GGA-PBEsol predicts that yttrium sesquioxide in C2/m, monoclinic (on the lattice of La2O3) (remark: without LO-TO splitting) has a highest phonon wavenumber at q = 0 (without LO–TO splitting) of 419 1/cm. Experiment gives unstrained Y2O3 (Ia-3) a highest zone-centre phonon of 592 cm⁻¹ (powder, Raman).
GGA-PBE predicts that ScPb2SbO6 in P4/mmm (P4/mmm order with 67% unlike pairs) has a calculated bandgap energy of 2.23 eV.
rev-vdW-DF2 gives AlB$_3$N$_4$ in Pmm2, orthorhombic a cell volume per atom of 10.4 A^3/atom.
LDA predicts that Ga$_{10}$Pt$_2$ScY in Pmmm, orthorhombic has a calculated bandgap energy of 0.00 eV.
HSE06 gives Al$_3$In$_2$P$_2$As$_3$ in Imm2, orthorhombic a calculated bandgap energy of 2.08 eV.
GGA-PBE predicts that half-Heusler FeTaSb (-3% uniaxial strain along [110]) has a lowest zone-centre optic mode frequency (negative when imaginary) of 172.1 1/cm, a mean electronic dielectric constant ε$_∞$ of 21.36 and a long-wavelength index of refraction (isotropic average) of 4.622.
r²SCAN gives VPbNaO$_4$ in Pnma, orthorhombic a net magnetic moment μ of 0.00 μB/atom.
GW (G0W0@PBE) gives ZrSiO4 in Cmmm (on the lattice of TiSiO4) a calculated bandgap energy of 3.08 eV. As measured, unstrained ZrSiO4 (phase not stated) has a band gap of 6.5 eV.